Formula  Space group  System  experiment  Functional  Remark  Result
γ-magnesium orthosilicate  -  -  volume = 9.36 Å³/atom (diffraction)  MACE-MPA-0+D3(BJ) (machine-learned potential)  -  V/N 10 Å^3/atom
AgCuIn2Te4  No. 121  (001) plane strained biaxially by +2%  -  DFT-r2SCAN  -  V/N 33 Å^3/atom
ordered Ge0.75Si0.25  No. 166  -  -  DFT-PBEsol  -  lowest ω_opt(Γ) (< 0 if imaginary) 53.39 cm^-1; lattice thermal conductivity at 300 K, averaged over x, y and z 36.93 W m⁻¹ K⁻¹; in-plane (⊥ c) lattice thermal conductivity at 300 K 41.28 W m⁻¹ K⁻¹; lattice thermal conductivity parallel to c (300 K) 28.23 W m⁻¹ K⁻¹; mean phonon thermal conductivity κph at 300 K, excluding phonon-isotope scattering 41.08 W m⁻¹ K⁻¹
Ba3SrCa2F6  No. 12  -  -  SG4  -  ΔEf -2.8 eV atom⁻¹
Li2Al2SSe3  No. 5  -  -  PET-OMAD-S (machine-learned potential)  -  V/N 22 Å^3/atom
TiMoCo6  P4/mmm  -  -  DFT-PBEsol  -  lowest ω_opt(Γ) (< 0 if imaginary) 176.0 cm^-1
CsTlO2  R3m  -  -  PET-OMAD-S (machine-learned potential)  -  bulk modulus K 75 GPa
HfZrO4  I-4m2  at 7.5 GPa  -  GLLB-SC  -  computed bandgap energy 7.3 eV
In2Al5As4P3  No. 160  (0001) plane strained biaxially by +0.5%  -  PBE0+SOC  -  computed lowest direct bandgap 2.459 eV
Cr2ZnB  P63/mmc  -  -  DFT-r2SCAN  -  lowest ω_opt(Γ) (< 0 if imaginary) 93.06 cm^-1
Ba2AgCu  No. 160  (11-20) plane strained biaxially by -2%  -  DFT-r2SCAN  -  lowest ω_opt(Γ) (< 0 if imaginary) 44.14 cm^-1
Ba3HfZr2O9  P-3m1  +2.25% shear strain between [0001] and [11-20]  -  DFT-r2SCAN  -  elastic strain energy 2.592 meV atom⁻¹; tangential stress 2.499 GPa
CaPbCdO2Cl2  No. 8  -  -  SCAN+rVV10  -  ΔEf -1.9 eV atom⁻¹
Ga8PAs3Sb4  No. 160  in the Al8PAs3Sb4 lattice  -  HISS+SOC  doubtful: so small a gap may close between the k-points  computed bandgap energy 0.0 eV
NSe2O  No. 2  at 2 GPa  -  r2SCAN+D3(BJ)  -  d_max from N to its first coordination shell 1.813 Å; volumetric change -9.739 %
MgAu2ZnGa  No. 156  -  -  DFT-r2SCAN  -  lowest ω_opt(Γ) (< 0 if imaginary) 59.38 cm^-1
LuScCCl2  No. 10  -  -  HSE06+D3(BJ)  -  V/N 19 Å^3/atom
ZrSeTe  No. 12  uniaxial strain ∥ [100]: +1.6%, transverse dimensions constant  -  r2SCAN+rVV10  without LO-TO splitting  top zone-centre optical mode 236 cm^-1
Ni3AgAu2In6  R-3  -  -  PET-MAD-S 1.6 (machine-learned potential)  without LO-TO splitting  top zone-centre optical mode 220 cm^-1
K2ScBO4  No. 82  -  -  optPBE-vdW  -  computed lowest direct bandgap 3.976 eV
C  Fd-3m  -3% biaxial strain in the (110) plane  -  DFT (LDA)  -  elastic strain energy 42.70 meV atom⁻¹; ⟨σ∥⟩ (tension positive) -43.67 GPa
B2PAs  I-42d  +1.6% biaxial strain in the (100) plane  -  PET-OMAD-S (machine-learned potential)  -  elastic strain energy 5.977 meV atom⁻¹; ⟨σ∥⟩ (tension positive) 4.572 GPa
Cs4AuAgAs2  C2/m  -  -  r2SCAN+D3(BJ)-ATM  -  hole effective mass (harmonic mean over directions) 1.106 mₑ
CuAgGa4As2Te4  C222  -  -  rSCAN  doubtful: it includes the strain energy of another functional's geometry  ΔEf -0.4 eV atom⁻¹